Calculated properties

When CaTeO3 (P6_3mc, #186) is calculated with DFT-PBE, the total magnetic moment per atom is 0.00 μB per atom.

We ran r2SCAN+rVV10 on CaBe(OH)4 (Cc) and found that its total magnetic moment per atom is 0.00 μB per atom.

When the thallium gold sulfide TlAuS2 (Pmmm, #47) is calculated with DFT-r2SCAN, the V/N is 25.7 Å³ per atom.

We ran DFT-PBE on Heusler MgPd2Sb and found that its density is 8.48 g/cm^3, its energy above the lowest-energy combination of other phases is -20 meV atom⁻¹, its E_coh is 3.50 eV atom⁻¹ and its density of states at the Fermi energy is 0.34 per eV per atom.

When the barium tungsten molybdenum oxide Ba2WMoO6 (Fm-3m, #225) is calculated with DFT-r2SCAN, the heat of formation is -2.66 eV atom⁻¹.

When the sodium manganese ruthenium bromide NaMnRuBr6 (P312, #149) is calculated with r2SCAN+U+rVV10, the theoretical energy band gap is 0.30 eV.

We ran DFT-r2SCAN on Ti2FeAu2 intermetallic (I4/mmm, #139) and found that its heat of formation is -0.36 eV atom⁻¹.

When Y2Ti2O5S2 (I4/mmm, #139) is calculated with DFT-PBE, the heat of formation is -2.91 eV atom⁻¹.

When the iron telluride Fe2Te (Cmcm, #63) is calculated with r2SCAN+rVV10, the heat of formation is 0.01 eV atom⁻¹.

We ran DFT-r2SCAN on the scandium ruthenium carbide ScRu2C2 (P-3m1, #164) and found that its G-modulus is 103.9 GPa and its Young modulus is 270 GPa.

Experiment gives SnCl2 (Pnma) a volume of 26.49 Å³/atom (diffraction). When the tin chloride SnCl2 (Fm-3m, #225) is calculated with r2SCAN+rVV10, the V/N is 27.0 Å³ per atom.

We ran DFT-r2SCAN on the iron cadmium germanide Fe6CdGe6 (P6/mmm, #191) and found that its total magnetic moment per atom is 0.00 μB per atom.

When YPd2Sb (Fm-3m) is calculated with DFT-r2SCAN, the V/N is 19.4 Å³ per atom.

We ran DFT-PBE on the gadolinium silicide Gd3Si5 (P-62m, #189) and found that its density is 6.25 g/cm^3, its E_coh is 4.92 eV atom⁻¹ and its density of states at the Fermi energy is 0.49 per eV per atom.

When the magnesium zinc phosphide Mg2ZnP2 (P2/m, #10) is calculated with LAK, the theoretical energy band gap is 1.22 eV.

When Cu4Be3B3S10 (C2, #5) is calculated with DFT-PBE, the density is 3.58 g/cm^3, the energy above the lowest-energy combination of other phases is 9 meV atom⁻¹, the E_coh is 4.27 eV atom⁻¹ and the density of states at the Fermi energy is 0.51 per eV per atom.

We ran r2SCAN+U on the magnesium cobalt manganese fluoride MgCoMnF6 (Pnc2, #30) and found that its density is 3.96 g/cm^3 and its energy above the lowest-energy combination of other phases is 14 meV atom⁻¹.

When CaFeO3 (P21/m) is calculated with r2SCAN+U, the V/N is 10.7 Å³ per atom.

When ScUO3 (Pnma) is calculated with r2SCAN+U, the heat of formation is -3.58 eV atom⁻¹.

We ran r2SCAN+U on the rubidium magnesium cobalt fluoride Rb2MgCoF6 (P4/mmm, #123) and found that its density is 4.46 g/cm^3 and its energy above the lowest-energy combination of other phases is 1 meV atom⁻¹.

We ran DFT-HSE06 on HgCdB4O8 (P-4, #81) and found that its theoretical energy band gap is 4.09 eV.

When Cs4CrSiP4 (P2/m) is calculated with r2SCAN+rVV10, the largest local moment is 1.93 μB, the μ0M is 0.00 T and the energy of the lowest non-ferromagnetic order relative to the ferromagnetic state is -20 meV per magnetic atom.

Measurements on Mn2O3 (bixbyite, Tl2O3 type, Ia-3) find a density of 5.032 g/cm³ (298 K, X-ray density). When the manganese oxide Mn2O3 (Pmmn, #59) is calculated with r2SCAN+U, the density is 4.79 g/cm^3 and the energy above the lowest-energy combination of other phases is 70 meV atom⁻¹.

When the vanadium technetium iodide VTcI6 (Pmn2_1, #31) is calculated with r2SCAN+rVV10, the largest local moment is 2.25 μB, the μ0M is 0.00 T and the energy of the lowest non-ferromagnetic order relative to the ferromagnetic state is -98 meV per magnetic atom.